Simulation summary

Calculations on BaO5Tm2Zn (space group #62) with r2SCANh yield a V/N of 13.2 Å³ per atom. Experimentally, BaO5Tm2Zn (Pnma) has a volume of 13.57 Å³/atom (diffraction).

Calculations on monoclinic Ag3O4V with BLYP yield a V/N of 16.8 Å³ per atom. Measurements on it find a volume of 14.55 Å³/atom (153 K, diffraction).

With HSE, we obtain for A15 V3Ir (space group Pm-3n) a V/N of 13.2 Å³ per atom. In the lab, V3Ir (Pm-3n) shows a volume of 13.70 Å³/atom (diffraction).

With DFT-LDA, we obtain for luberoite (Pt5Se4) a V/N of 18.0 Å³ per atom. As measured, Pt5Se4 (P21/c) has a volume of 18.35 Å³/atom (diffraction).

Calculations on kalininite (Cr2S4Zn) with B3LYP yield a V/N of 18.7 Å³ per atom. In experiments on it, the volume is 17.78 Å³/atom (diffraction).

With BLYP, we obtain for NiSc (space group #221) a V/N of 16.4 Å³ per atom. In the lab, NiSc (Pm-3m) shows a volume of 15.94 Å³/atom (diffraction).

With optB88-vdW, we obtain for CaMgSi (space group #62) a V/N of 22.6 Å³ per atom. As measured, CaMgSi (Pnma) has a volume of 22.68 Å³/atom (100 K, diffraction).

Calculations on GeLi2Zn (space group #216) with vdW-DF3-opt2 yield a V/N of 14.3 Å³ per atom. In experiments on GeLi2Zn (F-43m), the volume is 14.28 Å³/atom (diffraction).

With r2SCAN-L, we obtain for rock-salt VN (space group Fm-3m) a V/N of 8.9 Å³ per atom. In the lab, it shows a volume of 8.77 Å³/atom (diffraction).

With optB88-vdW, we obtain for InBr (space group Cmcm) a V/N of 32.8 Å³ per atom. As measured, it has a volume of 32.67 Å³/atom (diffraction).

With revPBE, we obtain for ClO8Pb2Se2V (space group #4) (remark: it relaxed far from the starting structure) a V/N of 19.2 Å³ per atom. Measurements on it find a volume of 15.75 Å³/atom (293 K, diffraction).

Calculations on Heusler Co2TiAl (space group Fm-3m) with r2SCAN+D3 yield a V/N of 12.1 Å³ per atom.

Calculations on Sr2PbO4-type Cd2O4Sn with r2SCANh yield a V/N of 12.6 Å³ per atom. Experiment gives it a volume of 12.51 Å³/atom (diffraction).

Calculations on orthorhombic CaH2 with rev-vdW-DF2 yield a V/N of 11.6 Å³ per atom. When CaH2 (Pnma) is measured, the volume is 12.23 Å³/atom (293 K, diffraction).

With B3LYP, we obtain for skutterudite P12PrRu4 a V/N of 16.0 Å³ per atom.

Calculations on BRe3 (space group #63) with revTPSS yield a V/N of 12.2 Å³ per atom. In the lab, it shows a volume of 12.21 Å³/atom (diffraction).